HSE06 gives CuZr in Pm-3m (remark: doubtful) a net magnetic moment μ of 0.40 μB/atom.
r²SCAN gives Cr6PSb5 in R32 a net magnetic moment μ of 1.44 μB/atom.
PBEsol gives rhombohedral CdMnSe2 in R-3m, rhombohedral a net magnetic moment μ of 0.00 μB/atom.
optB86b-vdW predicts that orthorhombic FeGeSi in Cmmm, orthorhombic ((001) in-plane biaxial strain of -3%) has a net magnetic moment μ of 0.32 μB/atom.
PBEsol predicts that tetragonal BaSr2Ru3O9 in P4/mmm, tetragonal ((100) in-plane biaxial strain of -0.5%) (remark: doubtful) has a net magnetic moment μ of 0.32 μB/atom.
r²SCAN predicts that cubic Ni3Pd in Fm-3m, cubic (external pressure of 4 GPa) has a net magnetic moment μ of 0.60 μB/atom. Experiment gives Ni0.75Pd0.25 (alloy, Fm-3m) at ambient pressure a saturation moment per atom of 0.59 μB.
PBEsol predicts that tetragonal ZrVIrSi2 in I-4m2, tetragonal has a net magnetic moment μ of 0.43 μB/atom.
PW91 predicts that monoclinic NiCu in C2/m, monoclinic has a net magnetic moment μ of 0.10 μB/atom.
PBEsol predicts that orthorhombic Ti2CrN3 in Immm, orthorhombic ((001) in-plane biaxial strain of +1.6%) has a net magnetic moment μ of 0.31 μB/atom.
LDA gives hexagonal Co6TaGeSi in P-6, hexagonal (↑↓↑↓ spin stacking of (0001) planes) a net magnetic moment μ of 0.00 μB/atom.
mBJ predicts that rhombohedral MnCdTe2 in R3m, rhombohedral (↑↓↑↓ spin stacking of (10-10) planes) has a net magnetic moment μ of 0.00 μB/atom.
PBE gives tetragonal LaCo9P4 in I4/mcm, tetragonal a net magnetic moment μ of 0.55 μB/atom.
PBE gives rhombohedral Li2MnV3O8 in R3m, rhombohedral (at 2 GPa, starting from the R3m structure) a net magnetic moment μ of 0.57 μB/atom.
PBEsol gives hexagonal MnSe (manganese(II) selenide) in P63/mmc, hexagonal ((10-10) in-plane biaxial strain of +0.5%) a net magnetic moment μ of 0.00 μB/atom.
PBEsol predicts that tetragonal SmLaSb2Te2 in P4mm, tetragonal ((100) in-plane biaxial strain of -1.5%) has a net magnetic moment μ of 0.87 μB/atom.
r2SCAN+rVV10 predicts that tetragonal Cr3Mn3Zn2C2 in P-4m2, tetragonal has a net magnetic moment μ of 1.58 μB/atom.
r²SCAN gives monoclinic Ca2VFeO5 in Cc, monoclinic a net magnetic moment μ of 0.00 μB/atom.
RPBE gives HfCoNiSi2 in I-4m2 (+2.4% biaxial strain in the (110) plane) a net magnetic moment μ of 0.13 μB/atom.
WC gives tetragonal NaCeO2 in I41/amd, tetragonal a net magnetic moment μ of 0.25 μB/atom.
PBEsol predicts that tetragonal TiCoAl2 in I4/mmm, tetragonal has a net magnetic moment μ of 0.33 μB/atom.
PBE predicts that tetragonal Fe2B (diiron boride) in I4/mcm, tetragonal has a net magnetic moment μ of 1.36 μB/atom. When it is measured, the saturation moment per atom is 1.28 μB (Al2Cu type, bulk magnetic measurements).
PBE gives tetragonal FeCo4 in I4/mmm, tetragonal (+2% uniaxial deformation along [100], cell otherwise fixed) a net magnetic moment μ of 1.79 μB/atom. Measurements on unstrained Fe0.2Co0.8 (alloy) find a saturation moment per atom of 1.95 μB.
r²SCAN predicts that orthorhombic lutetium chromite (external pressure of 9 GPa) (remark: not the ground state) has a net magnetic moment μ of 0.60 μB/atom.
r²SCAN predicts that monoclinic V2NbMoO8 in Pm, monoclinic has a net magnetic moment μ of 0.34 μB/atom.